We ran PET-OMat-S+D3(BJ) (machine-learned potential) on tetragonal ZrSiTe (#129) (+0.5% equibiaxial strain in (100)) and found that its energy relative to the unstrained cell is 0.598 meV/atom and its mean in-plane stress, positive in tension is 0.928 GPa. We ran PBE on tetragonal NbAs (#109) (at the lattice parameters of NbP) and found that its mean distance to the nearest neighbour is 2.544 Å and its mean distance from the As site to its 6 nearest neighbours is 2.545 Å. We ran PBE on tetragonal Be3MgO4 (#121) (-0.5% equibiaxial strain in (100)) and found that its energy relative to the unstrained cell is 0.388 meV/atom and its mean in-plane stress, positive in tension is -1.335 GPa. When HfZr5N6 (C2/m) (+1% uniaxial strain along [010]) is calculated with CHGNet 0.3.0 (machine-learned potential), the energy relative to the unstrained cell is 0.504 meV/atom and the uniaxial stress, positive in tension is 1.302 GPa. When HAuO2 (Pnnm) (at 10 GPa) is calculated with revPBE+D3(BJ), the density of states within about 0.2 eV of the Fermi level is 0.389 states/eV per atom. When a two-dimensional crystal of Bi3SbSe6 is calculated with PBE+D3(BJ), the energy of formation is -0.31 eV per atom. We ran LDA on orthorhombic MoCr2Si6 (#21) (remark: doubtful: it includes the strain energy of another functional's geometry) and found that its energy of formation is -0.45 eV per atom. When orthorhombic Ta2WMoS8 (#25) ([100] axis strained uniaxially by +0.8%) is calculated with PBE, the calculated band gap is 0.00 eV. When monoclinic In2Ga3AlP6 (#8) (under 3 GPa pressure) is calculated with r2SCAN+D3(BJ) (remark: doubtful: the average over energy may be far from the value at the Fermi level itself, and can even change the other way), the density of states within about 0.4 eV of the Fermi level is 0.238 states/eV per atom. We ran PBE on monoclinic Ru2SnSeS2 (#7) (+1% equibiaxial strain in (010)) and found that its longest distance from Ru to its first shell of neighbours is 2.815 Å and its strain normal to the (010) plane is -0.516 %. When orthorhombic CdMn2O5 (#63) is calculated with PBE+U, the volume is 12.4 Å³ per atom. When trigonal AuNiPdSn (#156) (+1.2% equibiaxial strain in (11-20)) is calculated with PBEsol, the lattice constant a is 4.004 Å, the lattice constant c is 5.195 Å, the density is 11.26 g/cm³, the mean distance to the nearest neighbour is 2.513 Å, the shortest distance from Ni to its first shell of neighbours is 2.491 Å and the longest distance from Ni to its first shell of neighbours is 2.636 Å. When orthorhombic SnWO5 (#26) (+3% (100) biaxial strain, out-of-plane dimension fixed) is calculated with PBE, the calculated smallest direct gap is 2.602 eV. When trigonal Al3P2As (#156) (under uniaxial strain of +1.5% in the [0001] direction, other dimensions fixed) is calculated with GW (G0W0 from PBE), the calculated band gap is 1.91 eV. When monoclinic ordered Zr0.5Hf0.5O2 (#12) is calculated with MACE-MPA-0 (machine-learned potential), the energy of formation is -3.62 eV per atom. When trigonal InGa3Se3S (#156) (-1% equibiaxial strain in (0001)) is calculated with rev-vdW-DF2, the mean electron mass is 0.12 electron masses. We ran vdW-DF-cx on δ-TiCu (#123) and found that its volume is 13.8 Å³ per atom. As measured, it has a volume of 14.08 Å³/atom (diffraction). When trigonal ZrCrN2 (#164) (at the lattice parameters of ZrMoN2) is calculated with PBE, the calculated band gap is 0.00 eV. When orthorhombic AuAgSn8 (#21) (-0.75% equibiaxial strain in (001)) is calculated with PBEsol, the lattice constant a is 6.457 Å, the lattice constant b is 11.60 Å, the lattice constant c is 6.612 Å, the density is 8.414 g/cm³, the mean distance to the nearest neighbour is 2.858 Å and the shortest distance from Ag to its first shell of neighbours is 2.861 Å. When TiTaAl4 (Amm2) is calculated with r2SCAN, the volume is 15.8 Å³ per atom. When hexagonal Sc2GaBi3 (#187) is calculated with PBEsol, the density of states within about 0.2 eV of the Fermi level is 0.682 states/eV per atom. When monoclinic CsH2AsO4 (#4) is calculated with PBE+D3(BJ), the volume is 16.5 Å³ per atom. Measurements on CsH2AsO4 (Fdd2) find a volume of 15.72 Å³/atom (diffraction). When orthorhombic CoAgCu2 (#25) ([001] axis strained uniaxially by +0.8%) is calculated with PBEsol, the density of states within about 0.2 eV of the Fermi level is 0.879 states/eV per atom, the mean Fermi velocity is 2.956 10⁵ m/s, the spin polarisation near the Fermi level is -62.18 %, the largest spin moment on one atom is 1.616 μB and the energy relative to the unstrained cell is 0.172 meV/atom. When Bi2Se3 (Pnma) (-4.5% biaxial strain in the (010) plane) is calculated with PBE+D3(BJ), the mean electron mass is 0.20 electron masses. In the lab, unstrained Bi2Se3 (trigonal, R-3m) shows an electron mass of 0.15 m_e (density-of-states).